Simulation summary

| formula | symmetry | case | functional | remark | highest phonon wavenumber at q = 0 (without LO–TO splitting) [1/cm] | expt. |
|---|---|---|---|---|---|---|
| Ta<sub>3</sub>Fe<sub>3</sub>S<sub>8</sub> (tantalum iron sulfide) | R-3m | - | MACE-MPA-0 (machine-learned potential) | without LO-TO splitting | 345 | - |
| pyrochlore lutetium hafnate | - | - | DFT-PBEsol | without LO-TO splitting | 810 | - |
| ordered Hf<sub>0.5</sub>Ti<sub>0.5</sub>N | Pmmn | (001) in-plane biaxial strain of -3%, no out-of-plane cell relaxation | PET-MAD-S 1.6 (machine-learned potential) | without LO-TO splitting | 623 | - |
| Zr3Hf3N8 | Imm2 | - | DFT-PBE | without LO-TO splitting | 774 | - |
| YScGaN3 | P3m1 | - | PET-OMAD-S (machine-learned potential) | without LO-TO splitting | 627 | - |
| Ba<sub>2</sub>BiNbO<sub>6</sub> (barium bismuth niobium oxide) | Pmm2 | - | SevenNet-0 (machine-learned potential) | without LO-TO splitting | 728 | - |
| BaAuTeF | P4/nmm | - | SevenNet-l3i5 (machine-learned potential) | without LO-TO splitting | 213 | - |
| Ge3Si5 | Pmm2 | +3% biaxial strain in the (001) plane, other dimensions held | GFN1-xTB (tight binding) | without LO-TO splitting | 385 | - |
| CdPbS<sub>2</sub> (cadmium lead sulfide) | P-4m2 | same cell size and shape as CdHgS<sub>2</sub> | BLYP | without LO-TO splitting | 286 | - |
| AuCu3-type In<sub>3</sub>Sc | Pm-3m | -3.6% [111] uniaxial strain, lateral dimensions fixed | DFT-PBEsol | without LO-TO splitting | 216 | - |
| MnCoAlSi | F-43m | - | DFT-PBE | without LO-TO splitting | 366 | - |
| α-germanium(II) telluride | R3m | (0001) in-plane biaxial strain of +2%, no out-of-plane cell relaxation | DFT-PBEsol | without LO-TO splitting | 116 | unstrained GeTe (rhombohedral, R3m): highest zone-centre phonon 122 cm⁻¹ (A1 mode, Raman) |
| elemental ruthenium | - | (0001) plane strained biaxially by +2.25% | GFN1-xTB (tight binding) | without LO-TO splitting | 200 | - |
| ZrNbTi2Si4 | Pmmm | - | PET-OMat-S (machine-learned potential) | without LO-TO splitting | 385 | - |
| Sr<sub>2</sub>ZrSnO<sub>6</sub> (strontium zirconium tin oxide) | I4/m | - | DFT-PBE | without LO-TO splitting | 751 | - |
| hexagonal-diamond germanium | P6<sub>3</sub>/mmc | ε_[11-20] = -1%, uniaxial | DFT (LDA) | without LO-TO splitting | 298 | unstrained Ge (4-layer polytype, P63/mmc): highest zone-centre phonon 299 cm⁻¹ (powder, Raman) |
| ZrSnS<sub>4</sub> (zirconium tin sulfide) | - | two-dimensional structure, uniaxial strain of +2.4% in the sheet plane, transverse to the shortest primitive vector | PET-MAD-S 1.6 (machine-learned potential) | without LO-TO splitting | 345 | - |
| tungsten(IV) sulfide | P6<sub>3</sub>/mmc | (0001) plane strained biaxially by -0.5% | PBE+D3(BJ) | without LO-TO splitting | 440 | unstrained WS2 (P63/mmc): highest zone-centre phonon 438.3 cm⁻¹ (powder, 300 K, infrared reflectance) |
| SrAl<sub>2</sub>SnO<sub>6</sub> (strontium aluminum tin oxide) | R32 | - | SevenNet-0 (machine-learned potential) | without LO-TO splitting | 754 | - |
| B2 RuAl | Pm-3m | +1.5% biaxial strain in the (001) plane | DFT-PBEsol | without LO-TO splitting | 314 | - |
| L12-ordered PtFe<sub>3</sub> | - | (001) in-plane biaxial strain of +2%, no out-of-plane cell relaxation | DFT-PBE | without LO-TO splitting | 250 | - |
| ordered Sn<sub>0.5</sub>Ge<sub>0.5</sub>S | P4/mmm | - | PET-OMAD-S (machine-learned potential) | without LO-TO splitting | 164 | - |
| magnesium molybdate | Cmcm | - | DFT-PBEsol | without LO-TO splitting | 951 | - |
| ordered Hf<sub>0.5</sub>Ti<sub>0.5</sub>Te<sub>2</sub> | P-3m1 | - | PBE+D3(BJ) | without LO-TO splitting | 271 | - |
| magnesium tin nitride | R3m | same cell size and shape as MgGeN<sub>2</sub> | PET-OMAD-S (machine-learned potential) | without LO-TO splitting | 769 | - |
| bismuth sesquioxide | Fd-3m | - | rev-vdW-DF2 | without LO-TO splitting | 595 | - |
| yttrium orthotantalate | P-4m2 | - | DFT-PBE | without LO-TO splitting | 641 | YTaO4 (M fergusonite (monoclinic)): highest zone-centre phonon 825 cm⁻¹ (Raman-active modes only, Raman spectroscopy) |
| GaCdInO<sub>4</sub> (gallium cadmium indium oxide) | R3m | pressurized to 7.5 GPa | DFT-PBEsol | without LO-TO splitting | 643 | - |
| wurtzite cadmium monosulfide | P6<sub>3</sub>mc | (0001) in-plane biaxial strain of -2.4%, no out-of-plane cell relaxation | Stillinger-Weber (force field) | without LO-TO splitting | 399 | CdS (F-43m): highest zone-centre phonon 246 cm⁻¹ (film, 4.1 nm, 100 K, in situ resonant Raman) |
| CdBeF<sub>4</sub> (cadmium beryllium fluoride) | Cmmm | - | PBE+U | without LO-TO splitting | 794 | - |
| Hf<sub>2</sub>Zr<sub>3</sub>Ga intermetallic | P-6m2 | - | PET-OMat-S (machine-learned potential) | without LO-TO splitting | 206 | - |
| ordered Si<sub>0.5</sub>Ge<sub>0.25</sub>Sn<sub>0.25</sub> | P3m1 | (0001) plane strained biaxially by -1.5% | PET-OMAD-S (machine-learned potential) | without LO-TO splitting | 382 | - |